W3VS8 [Pmm2]
functional: r2SCAN+D3(BJ)
mean atomic volume: 17.7 Å3/atom

Na3BSe2S [Cc]
functional: LDA
electron band mass: 1.21 m₀

LiI [Fm-3m], (110) surface, 8.5 Å film
functional: GGA-PBE
conduction band minimum below the vacuum level: 2.21 eV
experimental value: LiI (Fm-3m): electron affinity = 1.4 eV

SrCa3Mg8 [P3m1]
functional: PBE+D3(BJ)
density of states within about 0.4 eV of the Fermi energy: 0.616 states/eV per atom

Hf2Ge [I4/mcm], neutral Hf on the Ge site, biaxially strained by -2% in the (001) plane, cell of 24 atoms
functional: GGA-PBE
density of states within about 0.4 eV of the Fermi energy: 0.600 states/eV per atom

AuGaO3 [Cc], (010) face, film 18.8 angstroms in thickness
functional: GGA-PBEsol
VBM depth below vacuum: 6.32 eV

MnSb [P63/mmc]
functional: r²SCAN
density of states within about 0.2 eV of the Fermi energy: 0.396 states/eV per atom
mean Fermi speed: 6.406 10⁵ m/s
spin polarization around the Fermi energy: 19.69 %
maximum site-projected spin moment: 3.500 μB
experimental value: ordered moment = 3.3 μB (powder, for Mn, 293 K, form factor extrapolated to H = 0, neutron diffraction)

Mg3Zn2O5 [R-3m], neutral O vacancy (next to 6 Mg), 40 atoms per supercell
functional: GGA-PBEsol
average outward movement of the atoms coordinating the defect site: 0.016 Å
maximum host-atom displacement: 0.018 Å

hcp Cs, (0001) face, film 8.8 angstroms in thickness
functional: CHGNet 0.3.0 (machine-learned potential)
surface energy: 0.01 J/m²

Al3N2As [P3m1]
functional: vdW-DF-cx
density of states within about 0.2 eV of the Fermi energy: 0.190 states/eV per atom

Fe2Co [Fmmm], (010) surface, 6.0 Å film
functional: PET-OMat-S (machine-learned potential)
surface energy: 2.40 J/m²

CoPd [Pmmn], (100) surface, 6.6 Å film
functional: r²SCAN
WF: 4.38 eV

NbSiC2 [P3m1], N substituting for C (next to 3 Nb and 1 Si), N doping level: 25%
functional: TPSS
density of states within about 0.4 eV of the Fermi energy: 0.380 states/eV per atom

ε-MoO3
functional: rev-vdW-DF2
length of lattice vector a: 3.902 Å
unit cell dimension b: 3.703 Å
lattice constant c: 7.262 Å
crystal density: 4.684 g/cm³
average nearest-neighbor distance: 1.770 Å
lattice angle β of the conventional cell: 103.4 degrees
experimental value: a = 3.954, b = 3.687, c = 7.095 Å (on the paper's own axes); MoO3 (Pnma): density = 4.696 g/cm³ (299 K)

Hf2ZrSeS5, two-dimensional crystal
functional: GGA-PBE
theoretical energy band gap: 0.98 eV

TiGeO4 [Cmmm], (010) face, film 13.0 angstroms in thickness
functional: r²SCAN
VBM depth below vacuum: 8.11 eV

CdZnSe2 [R3m], (11-20) surface, 4.1 Å film
functional: AM05
remark: doubtful: it includes the strain energy of another functional's geometry
surface energy: 0.27 J/m²

K4PCl [R-3m], C substituting for P, 1 of 4 replaced
functional: GGA-PBEsol
remark: doubtful
density of states within about 0.4 eV of the Fermi energy: 0.324 states/eV per atom

Nb4S5Se3 [P3m1], Cl substituting for S (site 4 of 5), Cl doping level: 6.67%
functional: GFN1-xTB (tight binding)
remark: doubtful: the average over energy may be far from the value at the Fermi level itself, and can even change the other way
density of states within about 0.4 eV of the Fermi energy: 1.003 states/eV per atom

MgZnSSe [P3m1], Fe substituting for Zn (site 3 of 4), Fe doping level: 25%
functional: GGA-PBE
net spin magnetisation per cell: 3.938 μB
maximum site-projected spin moment: 3.337 μB

Zr2TiPdSi4 [Pm], Ga substituting for Si (site 2 of 4), Ga doping level: 25%
functional: GGA-PBEsol
remark: doubtful: it relaxed to a cell whose proportions differ from the given one's by over 8%
density of states within about 0.4 eV of the Fermi energy: 0.547 states/eV per atom

In3P2As [Imm2]
functional: GGA-PBE
enthalpy of formation: -0.25 eV per atom

rhombohedral BiFeO3
functional: GGA-PBE
remark: not the ground state
net magnetization: 0.75 Bohr magnetons per atom
experimental value: BiFeO3 (perovskite): saturation moment per atom = 0.01 μB (in a saturating field, 5 K, weak ferromagnetism of canted antiferromagnet, epitaxial film, SQUID magnetometry)

V2RhCoGe2 [Pmn21], (100) face, film 7.4 angstroms in thickness
functional: GGA-PBEsol
surface energy: 2.22 J/m²

Ca3MgF8 [Pm-3m]
functional: GGA-PBE
mean atomic volume: 13.1 Å3/atom

1T-HfS2 [P-3m1], sheet, 5 layers
functional: PBE+D3(BJ)
VBM depth below vacuum: 6.23 eV

MgZnGa4O8 [F-43m]
functional: GGA-PBE
shear modulus (VRH average): 76.15 GPa
VRH-averaged elastic modulus E: 198.0 GPa
excess enthalpy over a mechanical mixture of Fd-3m MgGa2O4 and Fd-3m ZnGa2O4: -1.526 meV atom⁻¹
isotropic Poisson ratio (VRH): 0.300
longitudinal acoustic velocity (polycrystalline average): 6.999 km/s
polycrystalline transverse sound velocity: 3.739 km/s

GeSiO4 [P21212], (010) face, film 7.0 angstroms in thickness
functional: HSE
conduction band minimum below the vacuum level: 4.04 eV

Cu5SbAsO10 [P1]
functional: GGA-PBEsol
density of states within about 0.4 eV of the Fermi energy: 0.361 states/eV per atom
spin polarization around the Fermi energy: -21.99 %
maximum site-projected spin moment: 0.527 μB

Al2SeS [P-6m2], neutral Se self-interstitial, vs. pure elements, 32 atoms/cell
functional: MACE-MPA-0+D3(BJ) (machine-learned potential)
ΔE_f: -0.27 eV

Hf3ZrO8 [Pmm2], Ta substituting for Hf (site 2 of 2), 1 in 6
functional: GGA-PBEsol
net spin magnetisation per cell: 0.957 μB
maximum site-projected spin moment: 0.629 μB

Ta2VC3 [I4/mmm], (110) surface, 6.5 Å film
functional: GGA-PBE
WF: 3.61 eV